First-principles data

cubic SnAuZr6 (space group Pm-3, No. 200) was studied in hybrid DFT (HSE06), where its DOS within ~0.4 eV of E_F equals 0.609 states/eV per atom.
Within DFT-PBEsol, FeAl (space group Pm-3m) is found to have a DOS within ~0.4 eV of E_F of 1.167 states/eV per atom, a spin polarization ratio near the Fermi energy of -58.91 % and a largest atomic spin magnetic moment of 0.722 μ_B. Experiment gives it an ordered moment of 0 μB (for Fe).
Within DFT (r2SCAN), monoclinic Ga3ZrHf5O3 (space group Cm, No. 8) is found to have a DOS within ~0.4 eV of E_F of 0.616 states/eV per atom, a largest normal-mode wavenumber at the simulation cell's Brillouin-zone center of 447.5 cm⁻¹ and an energy relative to the composition-weighted average of Hf2GaO and Zr2GaO in their R3m forms of -2.346 meV per atom.
trigonal V2TiW3C6 (space group P3m1, No. 156) was studied in r2SCAN+SOC, where its DOS within ~0.4 eV of E_F equals 0.474 states/eV per atom.